- Cu2OF3 (P-1): r2SCAN volume per atom 11.0 Å³/atom
- Cs2TeSe2 (Imm2): r²SCAN+rVV10 volume per atom 37.0 Å³/atom
- lanthanum aluminum carbide (LaAl2C2) (P-3m1): r2SCAN volume per atom 14.0 Å³/atom
- NiRhBe2 intermetallic (Fm-3m): PBEsol volume per atom 9.5 Å³/atom
- BeSnB2O5 (P21/c): r2SCAN volume per atom 10.8 Å³/atom
- double perovskite Sr2LuBiO6: r2SCAN volume per atom 14.5 Å³/atom
- KOCN (Ima2): r2SCAN volume per atom 15.9 Å³/atom
- LiCu2Sn intermetallic (P63/mmc): r²SCAN+rVV10 volume per atom 14.8 Å³/atom
- molybdenum boride (Mo2B) (I4/m): r2SCAN volume per atom 12.2 Å³/atom; vs experiment: Mo2B (I4/mcm): volume 12.15 Å³/atom (diffraction)
- C54 TiSi2 (Fddd): PBEsol volume per atom 13.8 Å³/atom; vs experiment: volume 14.14 Å³/atom (diffraction)
- Mg2PI (R-3m): r2SCAN volume per atom 23.8 Å³/atom
- potassium copper silicide (KCuSi2) (Ama2): r2SCAN volume per atom 25.6 Å³/atom
- strontium tin nitride (SrSnN2) (R-3m): r2SCAN volume per atom 14.4 Å³/atom
- KPtAg intermetallic (Imma): r2SCAN volume per atom 21.1 Å³/atom
- Ag2IrI6 (R-3): r²SCAN+rVV10 volume per atom 31.8 Å³/atom
- cadmium hafnium oxide (CdHfO3) (R3c): r2SCAN volume per atom 12.8 Å³/atom
- CuSbSe2 (P3m1): r2SCAN volume per atom 23.5 Å³/atom
- barium titanium selenide (BaTiSe3) (Cmc21): r²SCAN+rVV10 volume per atom 25.8 Å³/atom
- ScGaO2(OH)2 (Pm): r²SCAN+rVV10 volume per atom 9.6 Å³/atom
- full-Heusler Ru2TaGa: r2SCAN volume per atom 14.5 Å³/atom
- Ir3Ge7-type Mo3Sb7: r2SCAN volume per atom 22.3 Å³/atom
- Ba4RhBi intermetallic (R-3m): r²SCAN+rVV10 volume per atom 41.8 Å³/atom
- technetium germanide (Tc3Ge7) (Cmcm), NSP calculation: r2SCAN volume per atom 16.0 Å³/atom
- BiOF (Pnma): r²SCAN+rVV10 volume per atom 14.2 Å³/atom; vs experiment: BiOF (P4/nmm): volume 14.57 Å³/atom (diffraction)